Computed values

With perturbation theory (r2SCAN), we obtain for ordered CuIn0.5Al0.5Te2 (I-4, No. 82) an ε_inf specified in the AMSET settings of 9.9.
With r²SCAN, we obtain for Sr3UN4 (Fmm2, No. 42) an atomic volume of 18 Å³/atom.
With r²SCAN, we obtain for ε-NiIn an absolute ratio of negative- to positive-Grüneisen mode contributions to thermal expansion at room temperature, calculated with r²SCAN of 0.00 %, a direction-averaged CLTE at room temperature (full QHA with r2SCAN) of 12.5 10⁻⁶/K and a per-kelvin thermal expansion mismatch stress on a silicon wafer (using the r2SCAN expansivity) of 1.92 MPa/K.
Calculations on a (110)-oriented Sr2Ga2S5 surface (Pbca, No. 61) with r²SCAN yield a surface energy γ of 0.6 J/m².
With HSE06, on the structure from r2SCAN+U, we obtain for MgV4O10 (Amm2) a high-frequency relative permittivity of 3.61.
Calculations on Zn3Mo2O9 (P21/m, No. 11) with r²SCAN yield a calculated smallest valence-to-conduction band separation at the same k-point of 3.36 eV.
Calculations on Hf2GaSi (Amm2, No. 38) with r²SCAN yield a 300 K resistivity of 8-nm-wide square nanowires calculated with the r²SCAN functional of 21.5 uOhm cm.
With HSE06, we obtain for ordered BeTe0.6Se0.4 (C2, No. 5) a calculated smallest valence-to-conduction band separation at the same k-point of 3.25 eV and a bandgap calculated with spin–orbit coupling (SOC) of 2.62 eV.
Calculations on ZnBeSe2 (I-42d, No. 122) with HSE06 yield a calculated smallest valence-to-conduction band separation at the same k-point of 3.60 eV, a bandgap calculated with spin–orbit coupling (SOC) of 3.46 eV, a mass per unit volume of 4.86 g/cc and an energy relative to the most stable decomposition products of 13 meV per atom.
Calculations on Ruddlesden-Popper Ba2SnO4 with Meep, on r2SCAN+rVV10 with the gap of HSE06 yield a metalens zone efficiency at 532 nm of 25 %.
With r2SCAN+rVV10, we obtain for orthorhombic black P an E_form of 0.0 eV atom⁻¹. Measurements on P (red) find a formation enthalpy of -4.17 kcal/mol (298 K, relative to white phosphorus).
Calculations on CuZnW2O8 (P1) with r²SCAN yield a mass per unit volume of 7.83 g/cc, an energy relative to the most stable decomposition products of 8 meV per atom and a cohesive energy of 5.63 eV atom⁻¹.
With r²SCAN, we obtain for the (010) surface of Nb2VC2 (C2/m) a surface energy γ of 2.1 J/m².
Calculations on Li4IrO4 (I4/m) with r²SCAN yield an atomic volume of 10 Å³/atom.
Calculations on gamma-CuI (F-43m, No. 216) (gap: HSE06, wavelength: 589, thickness: 500) with r2SCAN+rVV10 with independent particles and HSE06's gap, at long wavelengths yield an index of refraction n(λ → ∞) at the independent-particle level of 2.31 and a long-wavelength birefringence in the independent-particle approximation of 0.000. When CuI (F-43m) is measured, the refractive index is 2.385 (marshite, at 535 nm, natural crystal, Tl line).
Calculations on LiSnAs (P63mc, No. 186) with r2SCAN+rVV10 yield an E_form of -0.3 eV atom⁻¹.
With r²SCAN, we obtain for Ba2LaTaO6 (C2/m, No. 12) a magnetization M of 0.0 μB/atom.
Calculations on Sc2HfN3 (P-3m1) with r²SCAN yield an E_form of -2.2 eV atom⁻¹.
Calculations on SiTe (Cmc21, No. 36) (temperature: 300) with HSE06+D3 yield a c-axis κ_l at room temperature obtained by solving the BTE at the HSE06 level of 13.67 W/m-K.
Calculations on Th2Zn17-type Y2Co17 with r²SCAN yield an atomic volume of 13 Å³/atom.
With Boltzmann equation in r2SCAN+rVV10, we obtain for anti-Ruddlesden–Popper Ca4Bi2O a mean fractional phonon linewidth ⟨Γ/ω⟩ at room temperature from vdW-corrected r²SCAN of 29.4 %.
With r2SCAN+rVV10, we obtain for Bi2(SeO3)2(SeO4) (C2/c, No. 15) a B_0 of 43 GPa.
Calculations on Sr2CuTeO6 (I4/m) with r2SCAN+U, with HSE06's ε∞ yield an ε_s of 14.
Calculations on Ga2Sn2S5 (Pna21, No. 33) with r²SCAN yield an atomic volume of 24 Å³/atom. In the lab, it shows a volume of 23.33 Å³/atom (diffraction).